r2SCAN+D4 predicts that GaSBr [Pmn21] has a volume of 25.4 Å³/atom.
LDA predicts that PdNiAgIn2 [P3m1] (at 4 GPa) has a volume of 16.7 Å³/atom.
SevenNet-0 (machine-learned potential) gives Sr2ZrTiO6 [Pm] a volume of 18.0 Å³/atom.
PBEsol gives Cs2HgClBr3 [Immm] a volume of 37.3 Å³/atom.
PET-OMat-S (machine-learned potential) predicts that Ir2CdAl [P4/mmm] has a volume of 15.4 Å³/atom.
r²SCAN gives PbGe8Si3 [P3m1] a volume of 23.4 Å³/atom.
r2SCAN+rVV10+SOC gives Nb3S2 [I4/mmm] a volume of 17.3 Å³/atom.
MACE-MPA-0 (machine-learned potential) predicts that Mg3BN3 (magnesium boronitride) [P4/mmm] (+3% biaxial strain in the (001) plane) has a volume of 11.4 Å³/atom. As measured, unstrained Mg3BN3 (P63/mmc) has a volume of 12.46 Å³/atom (diffraction).